1. Zr<sub>5</sub>CoPb<sub>3</sub> (#193), Au dopant on a Co site, substituted fraction x = 1/4: BEEF-vdW (remark: doubtful: it includes the strain energy of another functional's geometry) energy of substitution -0.2 eV
2. K<sub>2</sub>TaSnO<sub>6</sub> (#225), neutral O-site vacancy, relative to the pure elements, supercell of 30 atoms: DFT (PBEsol) formation energy E<sub>f</sub> 0.1 eV
3. Ru4Ni (Immm), (010) surface, 7.4 Å film: HISS vacuum work function 5.1 eV
4. Ni<sub>3</sub>PtAg<sub>5</sub> (#44): r2SCAN meta-GGA crystallographic density D<sub>x</sub> 11.26 g cm⁻³, mean nearest-neighbor separation 2.581 Å, unit cell dimension a 3.877 Å, length of lattice vector b 8.338 Å, lattice parameter c 8.311 Å, average distance from Ni to its 12 nearest neighbors 2.711 Å
5. AgCo<sub>2</sub>NiF<sub>8</sub> (#65): r2SCAN meta-GGA (remark: not the ground state) highest spin magnetic moment among all atomic sites 2.869 μ_B
6. IrCo<sub>5</sub> (#189), Mn dopant on a Co site (next to 9 Co and 3 Ir), substituted fraction x = 1/30: r2SCAN meta-GGA unit cell dimension a 4.404 Å, lattice parameter c 4.111 Å, ⟨d⟩ from the doped site to its 12 NNs 2.567 Å, ΔV<sub>atom</sub>/V<sub>atom</sub> 0.802 %
7. ordered NiSe<sub>0.5</sub>S<sub>1.5</sub>, atomically thin sheet: DFT (PBEsol) electron affinity 5.1 eV
8. Be<sub>2</sub>Zn<sub>3</sub>Se<sub>5</sub>(11-20) (#160), slab thickness = 3.8 Å: sX-LDA electron affinity 3.2 eV
9. SnSi<sub>6</sub> (#12), neutral Si-site vacancy (site 4 of 6), 42-atom host supercell: HSE06 hybrid DFT calculated HOMO-LUMO gap 0.000 eV, highest spin magnetic moment among all atomic sites 0.025 μ_B
10. TiCr<sub>2</sub> (#227), Li dopant on a Ti site, substituted fraction x = 1/8: mBEEF near-Fermi-level density of states (DOS, window half-width ≈ 0.4 eV) 0.859 states/eV per atom
11. Föppl-structure lithium peroxide, Rh dopant on a Li site (site 2 of 2), substituted fraction x = 1/16: r²SCANh (remark: doubtful) calculated maximum gap around the Fermi energy 1.282 eV, total spin moment per cell 0.000 μ_B [experiment: undoped LiO (P63/mmc): optical gap = 3.0 eV (powder, 295 K, UV/Vis diffuse reflectance)]
12. TaTcIrAl (F-43m): DFT (PBEsol) softest optical mode frequency at q = 0 (negative if unstable) 159.6 cm⁻¹
13. Ge3PO4F3 (P1), neutral O vacancy (site 2 of 4), 33-atom cell, from the pure elements: HSE06 hybrid DFT formation energy E<sub>f</sub> 4.1 eV
14. ordered In<sub>0.25</sub>Ga<sub>0.5</sub>Al<sub>0.25</sub>P (#25), neutral Al-site vacancy, 32-atom host supercell: M08-SO (remark: doubtful: the run may have ended in a false, metastable or unconverged electronic or spin state) calculated maximum gap around the Fermi energy 1.494 eV, calculated HOMO-LUMO gap 0.000 eV, total spin moment per cell 0.250 μ_B, highest spin magnetic moment among all atomic sites 0.077 μ_B
15. GaAl2Sb3 (Cc), (010) surface, 19.5 Å film: DFT (PBEsol) electron affinity 4.2 eV
16. Ba<sub>5</sub>Sr<sub>4</sub>(100) (#139), slab thickness = 21.5 Å: PET-MAD-S 1.6 (machine-learned potential) specific surface energy 0.3 J m-2